Computed values

crystal & symmetry & system & functional & remark & enthalpy of formation [eV per atom] & measured \\
\hline
2H-ZnS & - & - & SCAN & - & -0.95 & ZnS (sphalerite, F-43m): formation enthalpy = -205.98 kJ/mol (298.15 K) \\
NaSb & P2$_1$/c, No. 14 & - & LDA & - & -0.34 & formation enthalpy = -15.8 kcal/mol, or -0.343 eV/atom (monoclinic, 298 K) \\
ferroelectric LiNbO$_3$ & - & - & vdW-DF2 & - & -2.93 & formation enthalpy = -1365.2 kJ/mol (hexagonal, 298 K) \\
SbTeI & C2/m, No. 12 & - & RPBE & it relaxed far from the starting structure & -0.25 & formation enthalpy = -55.9 kJ/mol (at 298 K, by electromotive force measurements) \\
trirutile-type NiTa$_2$O$_6$ & - & - & MS2 & - & -2.50 & - \\
ThSi$_2$ & P6/mmm, No. 191 & - & PBEsol & - & -0.68 & formation enthalpy = -174.1 kJ/mol (hexagonal, 298 K) \\
spinel NiCr$_2$O$_4$ & Fd$\bar{3}$m, No. 227 & - & vdW-DF-cx & - & -1.67 & formation enthalpy = -1375.7 kJ/mol (cubic, 298 K) \\
CsCl-type LuIr & - & - & HSE06, corrected for spin-orbit coupling & - & -1.00 & formation enthalpy = -171 kJ/mol (298 K, high temperature calorimetry) \\
A15 Mo$_3$Si & Pm$\bar{3}$n, No. 223 & - & r²SCANh & - & -0.34 & formation enthalpy = -125.2 kJ/mol, or -0.3244 eV/atom (single crystal, 298 K) \\
Ni$_3$V$_2$O$_8$ & Cmce, No. 64 & - & PBE+D3 & D3 may have made this false & -1.59 & - \\
L12 LuPt$_3$ & Pm$\bar{3}$m, No. 221 & - & PET-OMATPES (a learned potential that was trained on r²SCAN), at its own relaxed structure and not DFT's & - & -1.18 & - \\
B20 ReSi & - & - & optB86b-vdW & - & -0.26 & formation enthalpy = -52.7 kJ/mol (cubic, 298 K, uncertainty 20.9 kJ/mol) \\
cubic BAs & - & - & HSE06+D3 & - & -0.14 & - \\
B2 NiGa & Pm-3m & - & r2SCAN & - & -0.35 & formation enthalpy = -89.81 kJ/mol (powder, 298 K, direct synthesis calorimetry) \\
Ca$_4$PrO(BO$_3$)$_3$ & Cm, No. 8 & - & LDA & - & -3.27 & - \\
BaMn$_2$Sb$_2$ & I4/mmm, No. 139 & - & r²SCAN, corrected for spin-orbit coupling & - & -0.75 & - \\
Ba2GdInSe5 & Cmc21 & - & optB88-vdW & - & -1.73 & - \\
USi$_3$ & Pm$\bar{3}$m, No. 221 & - & HSEsol & - & -0.44 & formation enthalpy = -130.6 kJ/mol (298 K) \\
δ-Er$_2$S$_3$ & - & - & OFR2 & - & -2.23 & - \\
h-HoMnO$_3$ & - & - & r²SCAN+D4 & - & -3.12 & - \\
Na$_2$MnGe$_2$Se$_6$ & I4/mcm, No. 140 & - & RPBE & - & -0.58 & - \\
Tl$_6$SI$_4$ & P4/mnc, No. 128 & - & optB86b-vdW & - & -0.58 & formation enthalpy = -595 kJ/mol (at 298 K, by electromotive force measurements) \\
HoPt2 & Fd-3m & on the r2SCAN structure & RPA & - & -1.14 & - \\
C15 YIr$_2$ & Fd$\bar{3}$m, No. 227 & - & vdW-DF-cx & - & -0.81 & formation enthalpy = -178.2 kJ/mol, or -0.6156 eV/atom (powder, direct synthesis calorimetry at 1473 K) \\